ordered Ge1.5Si1.5N4 (P-6) (-1.5% (0001) biaxial strain) was studied in PBE+D3, where its mean electron effective mass equals 0.43 electron masses. Within r²SCAN, ordered In0.75Ga0.25P (I-42m) (with the lattice vectors of In3GaSe4) is found to have a density of states within about 0.2 eV of the Fermi level of 0.896 states/eV per atom. Within vdW-DF-cx, Al4CuPt (P4/mmm) (remark: doubtful: it includes the strain energy of another functional's geometry) is found to have a formation energy of -0.26 eV per atom. Within PBE0@PBE, a two-dimensional crystal of BiSbSeTe2 (uniaxial strain of +4.5% in the sheet plane, transverse to the shortest primitive vector) is found to have a theoretical smallest direct gap of 1.666 eV. Within GGA-PBE, FeTi3Si4 (R3) is found to have a density of 4.558 g/cm³, a mean distance to the nearest neighbour of 2.470 Å, a lattice constant a of 6.936 Å, a lattice constant c of 8.179 Å and a mean distance from the Ti site to its 13 nearest neighbours of 2.779 Å. Within vdW-DF-cx, ordered Hf0.5Ti0.5C (R-3m) (-0.75% (0001) biaxial strain) is found to have a density of states within about 0.2 eV of the Fermi level of 0.148 states/eV per atom. Within GGA-PBE, Nb2Ta (Fmmm) is found to have a density of states within about 0.2 eV of the Fermi level of 1.461 states/eV per atom and a mean Fermi velocity of 4.630 10⁵ m/s. alpha-lead(II) oxide (P4/nmm) was studied in GGA-PBEsol, where its theoretical smallest direct gap equals 2.140 eV. In experiments on it, the smallest direct gap is 2.84 eV (300 K, optical absorption).